DFT results

According to EAM (force field), FeCoPtNi (space group P4mm) has a compression modulus of 214 GPa.
At the DFT-PBE level, rock-salt PbSe (space group Fm-3m) shows a calculated band gap of 0.42 eV. When it is measured, the band gap is 0.27 eV (halite).
At the DFT-PBEsol level, Hf₂N₃Ti (space group Immm) (+3% biaxial strain parallel to (010), zero out-of-plane strain) shows an electronic DOS in a window of about ±0.2 eV centered on the Fermi energy of 0.392 states/eV per atom, a strain energy of 37.61 meV/atom and a mean in-plane stress (negative in compression) of 17.42 GPa.
At the WC level, B2 FeRh shows a compression modulus of 222 GPa.
According to HSEsol, AlInP₂ (space group P4̄m2) has a calculated minimum direct band gap of 2.459 eV. Experimentally, Al0.5In0.5P (alloy, F-43m) has a smallest direct gap of 2.69 eV (film, 5 K).
At the DFT (LDA) level, AlInMnNi (space group P4/mmm) (biaxial ε∥ = +1%, (001) plane) shows an average volume per atom of 13.5 Å³/atom.
According to SevenNet-l3i5 (machine-learned potential), HfO₁₄Sc₄Si₂Zr (space group Cm) has a VRH shear modulus G of 40.43 GPa, a modulus of elasticity (Hill average) of 108.9 GPa, a ν (Hill average) of 0.347, a longitudinal wave speed cL in a polycrystal of 6.487 km/s, a transverse elastic wave velocity in the polycrystal of 3.139 km/s and an elastic-constant Debye temperature TD of 441.9 K.
According to DFT-PBEsol, a two-dimensional (2D) nanosheet of SSeZr (cell parameters taken from PtSSe) has an electron affinity χ of 5.28 eV.
According to DFT-PBE, Al₃BN₆Y₂ (space group Cm) (external pressure of 4.5 GPa) (remark: doubtful) has a hole eff. mass (directional harmonic avg.) of 2.744 m_e.
At the DFT-PBE level, C₃GeSi₄ (space group P4̄3m) shows an a-axis lattice constant of 4.685 Å, a mass per unit volume of 3.569 g/cc, a ⟨dNN⟩ of 2.004 Å, a minimum first-shell coordination distance d_min of C of 1.974 Å and a distance from C to its farthest first-shell neighbor of 1.974 Å.
According to PET-MAD-S 1.6 (machine-learned potential), Nb₃S₈W (space group Cmmm) (external pressure of 6 GPa) has an average volume per atom of 18.8 Å³/atom.
According to DFT-PBEsol, 2H-GaSb (+2% biaxial strain parallel to (101̄0), zero out-of-plane strain) has a lowest Γ-point phonon frequency excluding acoustic modes (imaginary reported as negative) of 41.51 cm⁻¹.
According to DFT-PBE, Hf2ZrTi3H6 (space group Pm) (+2.4% uniaxial strain along [001], other dimensions held) has a calculated band gap of 0.00 eV.
At the GW (G0W0@PBE) level, zinc-blende GaN (space group F-43m) (+2.25% uniaxial strain along [001]) shows a calculated band gap of 2.29 eV. When unstrained GaN (zincblende, F-43m) is measured, the band gap is 3.3 eV (extrapolated to 0 K).
According to DFT-PBEsol, a sheet of InGaSSe has a hole eff. mass (directional harmonic avg.) of 2.865 m_e.
According to r2SCAN+D3(BJ)-ATM, PtS₄Zr (space group P2/m) (biaxial ε∥ = -1.6%, (100) plane) has an average volume per atom of 20.5 Å³/atom.
According to DFT-r2SCAN, C₃CrTa₂ (space group P3̄m1) has an average volume per atom of 10.5 Å³/atom.
According to PBE+U, Gd2Au2GaBi (space group P-6m2) has a net spin moment of 2.49 μB/atom.
At the DFT-PBE level, PtSiTi (space group Pnma) shows an average volume per atom of 15.0 Å³/atom.
At the DFT-PBEsol level, a sheet of VS2 (+0.75% uniaxial strain in its plane, at right angles to a shortest lattice vector) shows a lowest Γ-point phonon frequency excluding acoustic modes (imaginary reported as negative) of 248.8 cm⁻¹.
At the DFT-PBE level, O₆SnSrZr₂ (space group Amm2) shows an average volume per atom of 14.8 Å³/atom.
According to DFT-r2SCAN, Al₃N₈Sc₅ (space group R3̄m) ([11̄00] axis strained uniaxially by -4.5%) has an average volume per atom of 10.0 Å³/atom.
At the DFT-PBE level, CW (space group Cmcm) (cell parameters taken from WB) shows an electronic DOS in a window of about ±0.2 eV centered on the Fermi energy of 0.435 states/eV per atom and a Fermi-surface average of vF of 6.333 10⁵ m/s.
At the DFT-PBE level, S₄SnTi (space group I4̄m2) shows an average volume per atom of 24.5 Å³/atom.